First-principles data

Q: What does PET-OMAD-S (machine-learned potential) give for chalcopyrite copper gallium sulfide?
A: The G$_{Hill}$ is 33.96 GPa, the Hill-averaged Young's modulus is 89.67 GPa, the elastic tensor component C$_{11}$ is 110.1 GPa, the elastic tensor component C$_{12}$ is 69.49 GPa, the elastic tensor component C$_{13}$ is 70.04 GPa and the elastic tensor component C$_{33}$ is 109.2 GPa.

Task: estimate the GGA-PBEsol result for RbI [P63/mmc].
Answer: G$_{Hill}$ 4.86 GPa, Hill-averaged Young's modulus 12.69 GPa, total energy with respect to the NaCl-type structure 19.57 meV/atom, Poisson's ratio from the Hill-averaged bulk and shear moduli 0.307 and polycrystalline longitudinal sound velocity 2.193 km s⁻¹
As measured, RbI (Fm-3m) has a shear modulus of 4.9 GPa (polycrystal, 298 K), a Young's modulus of 13 GPa (polycrystal, 298 K) and a longitudinal speed of sound of 2.245 km/s (298 K). As measured, RbI (NaCl structure, Fm-3m) has a Poisson's ratio of 0.304 (polycrystal, 298 K, Voigt-Reuss-Hill average of single-crystal constants, from single-crystal elastic constants).